Simulation summary

## LiBa2NpO6 (#225), element: Np
harmonic phonons in HSE06 (as a correction to r²SCAN's) results
HSE06 frequency of the softest zone-centre optic mode (negative when imaginary): -61 cm-1
maximum HSE06 phonon frequency at Γ (no NAC): 767 cm-1
lowest phonon frequency at cell-doubling wavevectors (HSE06, negative if imaginary): 34 cm-1
HSE06 most negative phonon frequency (0 if no imaginary modes): -61 cm-1
highest HSE06 phonon frequency: 767 cm-1

## Ga2Al4O9 (#15)
HSE results
computed bandgap energy: 6.27 eV

## PdBeSi (#216)
GGA-PBEsol results
volume per atom: 14.0 A^3/atom

## ScAlCl6 (#146)
r²SCAN+rVV10 results
ω_max(Γ) without LO-TO splitting: 400 cm-1
phonon frequency ω of the strongest Raman-active mode with 120 < ω < 400 cm⁻¹: 289 cm-1
differential Raman cross-section per unit volume of the most intense peak between 120 and 400 cm⁻¹: 131.1 10⁻⁹ per cm and steradian
total Raman efficiency S_tot in the 120–400 cm⁻¹ window without LO lines: 285.2 10⁻⁹ per cm and steradian
area of the most intense Raman band in the 120–400 cm⁻¹ range as a percentage of the full-spectrum area: 43 %

## Ba3SnSe4I2 (#36), temperature: 300
Boltzmann equation in PET-MAD, on a structure that the potential relaxed and DFT didn't results
directionally averaged lattice contribution to the thermal conductivity at 300 K (MLFF + BTE): 0.49 W m-1 K-1
phonon thermal conductivity in the direction of highest conductivity at 300 K from Boltzmann transport calculations with an ML potential: 0.58 W m-1 K-1
lattice thermal conductivity along the least conductive direction at 300 K (BTE, machine-learned potential): 0.42 W m-1 K-1
lattice thermal conductivity anisotropy ratio κ_max/κ_min at 300 K (BTE, machine-learned potential): 1.37
average isotopically pure lattice thermal conductivity at 300 K (BTE, machine-learning potential): 0.50 W m-1 K-1
phonon ⟨Γ/ω⟩ at 300 K (MLIP, BTE): 3.9 %

## SrCaPb (#62)
HSE results
net magnetic moment μ: 0.00 Bohr magnetons per atom

## Nb12AlSiSb2 (#202)
isotropic Eliashberg theory in r²SCAN results
T_c (iso. Eliashberg, r2SCAN): 16.5 K

## Rb2Ge2O5 (#9)
HSE results
computed E_g (direct): 4.70 eV

## ThCo2B2C (#139)
phonons alone in PBEsol, at 300 K results
300 K mean free path of conduction electrons: 11.3 nm

## NaNbS3 (R3c)
DD-r²SCANH with spin-orbit coupling results
computed bandgap energy: 1.51 eV

## trisodium phosphate (Na3PO4) (#62)
r²SCAN results
high-frequency dielectric constant ε_∞: 2.30
frequency of the lowest-lying optical mode: 59 cm-1
maximum zone-center phonon frequency with LO-TO splitting: 1112 cm-1
inverse effective dielectric constant (1/ε_∞ − 1/ε_0): 0.310

## HfMo2B3 (Cmcm)
r²SCAN results
hyperbolic bandwidth: 0.00 eV
chroma C*: 6
L* value: 78
a* (+ red, − green): 1
b* value: 6
lowest plasma energy E_p over electric-field directions: 3.63 eV

## mercuric iodide (HgI2) (#122)
HSE06+D3 results
volume per atom: 38.3 A^3/atom
observed: HgI2 (P42/nmc): volume = 39.46 Å³/atom (diffraction)

## Ba2LaSbO6 (#148), temperature: 300
Boltzmann equation in PET-MAD, on a structure that the potential relaxed and DFT didn't results
directionally averaged lattice contribution to the thermal conductivity at 300 K (MLFF + BTE): 1.43 W m-1 K-1
phonon thermal conductivity in the direction of highest conductivity at 300 K from Boltzmann transport calculations with an ML potential: 1.48 W m-1 K-1
lattice thermal conductivity along the least conductive direction at 300 K (BTE, machine-learned potential): 1.41 W m-1 K-1
lattice thermal conductivity anisotropy ratio κ_max/κ_min at 300 K (BTE, machine-learned potential): 1.05
average isotopically pure lattice thermal conductivity at 300 K (BTE, machine-learning potential): 1.43 W m-1 K-1
phonon ⟨Γ/ω⟩ at 300 K (MLIP, BTE): 4.3 %

## SrMg5SbAs3 (P3m1)
r²SCAN+rVV10 results
electron effective mass m*: 0.44 m0

## Zn2PtTe2I4 (#164)
r²SCAN results
electron effective mass m*: 0.44 m0